Simulation summary

Within BEEF-vdW, rock-salt GaN (space group Fm-3m) (+1% uniaxial strain along [001]) is found to have a volume of 9.8 Å³/atom. Experiment gives unstrained GaN (P63mc) a volume of 11.52 Å³/atom (diffraction).
Within HISS, orthorhombic intermetallic FeRhPt4 (space group Amm2) is found to have a theoretical band gap of 0.00 eV.
hexagonal Ta2NbN3 (tantalum niobium nitride) (space group P-62c) was studied in OFR2, where its formation energy equals -1.40 eV/atom.
Within GGA-PBEsol, orthorhombic ordered Sn0.5Si0.5PbO4 (space group Cmmm) (remark: without LO-TO splitting) is found to have a highest zone-center phonon frequency of 714 cm-1.
monoclinic Sc7InO12 (scandium indium oxide) (space group Pm) was studied in HSE, where its theoretical band gap equals 4.31 eV.
tetragonal ordered Si0.875Sn0.125 (space group I-42m) was studied in HSE, where its volume equals 21.5 Å³/atom.
NaInSe2 (space group I-42d) (on the lattice of NaGaSe2) was studied in r²SCAN, where its static dielectric constant equals 7.8.
rhombohedral Sb2S2Te (space group R-3m) (under biaxial strain of -0.75% in the (0001) plane) was studied in PBEsol on HSE06 bands + spin-orbit coupling, where its electron mobility at 300 K (mean over directions) equals 139.2 cm²/(V s), its electron mobility at 300 K (in the strained plane, on average) equals 190.2 cm²/(V s), its electron mobility at 300 K (normal to the strained plane) equals 37.22 cm²/(V s), its hole mobility at 300 K (mean over directions) equals 26.62 cm²/(V s), its hole mobility at 300 K (in the strained plane, on average) equals 26.10 cm²/(V s) and its hole mobility at 300 K (normal to the strained plane) equals 27.68 cm²/(V s).
Within r²SCAN, tetragonal intermetallic Mg2Sc2Ni (space group I4/mmm) (under biaxial strain of +1% in the (001) plane) is found to have a lattice constant a of 3.238 Å, a lattice constant c of 19.32 Å, a density of 3.235 g/cm³, a mean distance to the nearest neighbour of 2.878 Å, a shortest distance from Ni to its first shell of neighbours of 2.732 Å and a longest distance from Ni to its first shell of neighbours of 2.732 Å.
tetragonal intermetallic SrPt2ZnMg (space group I-4m2) was studied in GGA-PBEsol, where its density of states within about 0.2 eV of the Fermi level equals 0.366 states/eV per atom, its shear modulus (Hill average) equals 29.77 GPa, its Young's modulus (Hill average) equals 80.21 GPa, its elastic constant C11 equals 115.0 GPa, its elastic constant C12 equals 56.80 GPa and its elastic constant C13 equals 80.05 GPa.
Within evGW0@r²SCAN, CsAgSnCl6 (space group P312) (+6.75% shear strain between [11-20] and [1-100]) is found to have a theoretical smallest direct gap of 4.959 eV.
WMoIrAl (space group Pmmm) was studied in HISS, where its density of states within about 0.2 eV of the Fermi level equals 0.247 states/eV per atom.